Simulation summary

orthorhombic YMnGaO₅ (space group Pbam), at 300 K; r2SCAN+U; cubic anharmonicity of the forces at classical thermal amplitudes as a percentage of the harmonic term: 13; percent 4-phonon contribution to τ⁻¹ of heat-carrying phonons: 3; wave-like tunneling share of κL in percent: 5
cubic ZnCr₂Te₄ (space group Fd3̄m), at 600 K; r2SCAN+rVV10; lattice contribution to the thermal conductivity: 4.7 W/mK; κ_lat without phonon-isotope scattering: 4.7 W/mK; lattice thermal conductivity κL for 100 nm grains: 2.6 W/mK; lattice thermal diffusivity αL: 3.0 mm²/s; ρc_v: 1.57 MJ/(m³ K); heat-capacity-weighted anharmonic phonon linewidth as a percentage of frequency: 1.6
KCaBe2(BO3)2F (space group P-31c), electrons; r2SCAN+SOC; Seebeck coefficient S at T = 300 K and doping concentration 1e+18 cm⁻³: -425 μV K⁻¹; Seebeck coefficient S at T = 300 K and doping concentration 1e+19 cm⁻³: -232 μV K⁻¹; Seebeck coefficient S at T = 300 K and doping concentration 1e+20 cm⁻³: -80 μV K⁻¹
hexagonal Sm₂OSeF₂ (space group P6₃/m), at 600 K; r²SCAN; ω at 50% κph accumulation (100 nm grains): 61 cm⁻¹; ω at 90% κph accumulation (100 nm grains): 144 cm⁻¹
monoclinic ZnMo₂O₇ (space group P2₁), electrons; HSE06+SOC; Seebeck coefficient S at T = 900 K and doping concentration 1e+18 cm⁻³: -814 μV K⁻¹; Seebeck coefficient S at T = 900 K and doping concentration 1e+19 cm⁻³: -616 μV K⁻¹; Seebeck coefficient S at T = 900 K and doping concentration 1e+20 cm⁻³: -417 μV K⁻¹; Seebeck coefficient S at T = 900 K and doping concentration 1e+21 cm⁻³: -218 μV K⁻¹
clerite (MnSb₂S₄), at 300 K; r²SCAN; phonon thermal conductivity in the a direction inside one 100 nm grain: 0.60 W/mK; κL ∥ b (within one 100 nm grain): 2.3 W/mK; phonon thermal conductivity in the c direction inside one 100 nm grain: 0.49 W/mK
orthorhombic bismuth selenochloride (BiSeCl) (space group Pnma); r2SCAN+rVV10; average phonon frequency of the Bi atoms: 75 cm⁻¹; average phonon frequency of the Se atoms: 144 cm⁻¹; average phonon frequency of the Cl atoms: 149 cm⁻¹
monoclinic LaTiTaO₆ (space group C2); r²SCAN; longitudinal e_max: 0.15 C/m2; effective d33 along the optimum direction: 1.4 pC/N; largest shear piezoelectric strain coefficient: 2.4 pC/N; absolute value of the hydrostatic piezoelectric charge coefficient: 0.2 pC/N; maximum longitudinal piezoelectric voltage coefficient g33*: 5.2 mV m/N; square of the maximum thickness-mode electromechanical coupling factor: 0.0 %
monoclinic CaTiGeO₅ (space group C2/c), electrons; HSE06+SOC; (PF/τ)_max (300 K, abs(S) ≥ 100 μV/K): 5.3 ×10¹⁰ W/(m K² s)
rhombohedral La2NiMnO6 (space group R-3); r2SCAN+U; magnetization: 0.50 T [experimental value: La2NiMnO6 (P21/c): saturation moment per atom = 0.42 μB (polycrystal, magnetization at 5 K)]
InPSe3S (space group P1); r2SCAN and r2SCAN+rVV10 (remark: signs depend on the cell's orientation); lattice-mediated part of the Pockels coefficient r52: 2.15 pm/V; lattice-mediated part of the Pockels coefficient r41: 1.87 pm/V; lattice-mediated part of the Pockels coefficient r51: -1.40 pm/V; lattice-mediated part of the Pockels coefficient r63: 0.93 pm/V; lattice-mediated part of the Pockels coefficient r13: -0.85 pm/V; lattice-mediated part of the Pockels coefficient r23: 0.93 pm/V
orthorhombic rubidium metaarsenite (RbAsO₂) (space group Pbcm); HSE; ion-clamped dielectric constant: 2.88; refractive index (RI): 1.70; birefringence: 0.164; below-bandgap Fresnel reflectance: 0.067; electronic dipole polarizability: 7.32 Å³ per formula unit
Na2GeS3 (space group P21/c), electrons; HSE06+SOC; Seebeck coefficient S at T = 900 K and doping concentration 1e+18 cm⁻³: -632 μV K⁻¹; Seebeck coefficient S at T = 900 K and doping concentration 1e+19 cm⁻³: -436 μV K⁻¹; Seebeck coefficient S at T = 900 K and doping concentration 1e+20 cm⁻³: -253 μV K⁻¹; Seebeck coefficient S at T = 900 K and doping concentration 1e+21 cm⁻³: -106 μV K⁻¹
orthorhombic MnGaSe₃ (space group Pnma); r²SCAN; largest phonon frequency in the Brillouin zone: 270 cm⁻¹; mean vibrational frequency: 149 cm⁻¹; Debye temperature from the mean lattice vibrational frequency: 287 K; largest phonon band gap: 21 cm⁻¹; vibrational zero-point energy: 27.8 meV atom⁻¹; constant-volume specific heat (Cv, 298 K): 0.327 J/g·K
triclinic Cu₂ZnSnSeS₃ (space group P1); r2SCAN+SOC (remark: The undoped crystal's own electrons and holes change the coefficient by 10 μV/K or more up to 10¹⁹ per cm³ at 600 K and up to 10¹⁹ at 900 K, and the second set's often at heavier doping and lower temperature too. Those values, of which some even have their sign reversed, hang on the gap, and on giving electrons and holes the same relaxation time. r2SCAN usually makes a gap too narrow. HSE06 gives these bands a gap of 1.16 eV); Seebeck coefficient along the maximum-conductivity direction at zero doping and T = 300 K: -329 μV K⁻¹; Seebeck coefficient along the maximum-conductivity direction at zero doping and T = 600 K: -171 μV K⁻¹; Seebeck coefficient along the maximum-conductivity direction at zero doping and T = 900 K: -114 μV K⁻¹; thermoelectric power of the undoped crystal along its second-best conducting axis at 300 K: -495 μV K⁻¹; thermoelectric power of the undoped crystal along its second-best conducting axis at 600 K: -222 μV K⁻¹; thermoelectric power of the undoped crystal along its second-best conducting axis at 900 K: -148 μV K⁻¹
gittinsite (CaZrSi₂O₇), at 300 K; r²SCAN; cubic anharmonicity of the forces at classical thermal amplitudes as a percentage of the harmonic term: 13; percent 4-phonon contribution to τ⁻¹ of heat-carrying phonons: 20; wave-like tunneling share of κL in percent: 13